Computed values

strontium sulphate [No. 11] was studied in the learned potential PET-MAD, at its own relaxed structure and not DFT's, where its MLIP-relaxed volume equals 12.96 Å3/atom, its formation energy ΔEf with structures relaxed and evaluated by a machine-learned interatomic potential equals -2.394 eV/atom and its ML-potential decomposition energy (negative if stable, all structures relaxed with the same potential) equals 38 meV atom⁻¹. When SrSO4 (Pnma) is measured, the volume is 12.83 Å³/atom (diffraction) and the formation enthalpy is -346.5 kcal/mol, or -2.504 eV/atom (298 K, precipitate).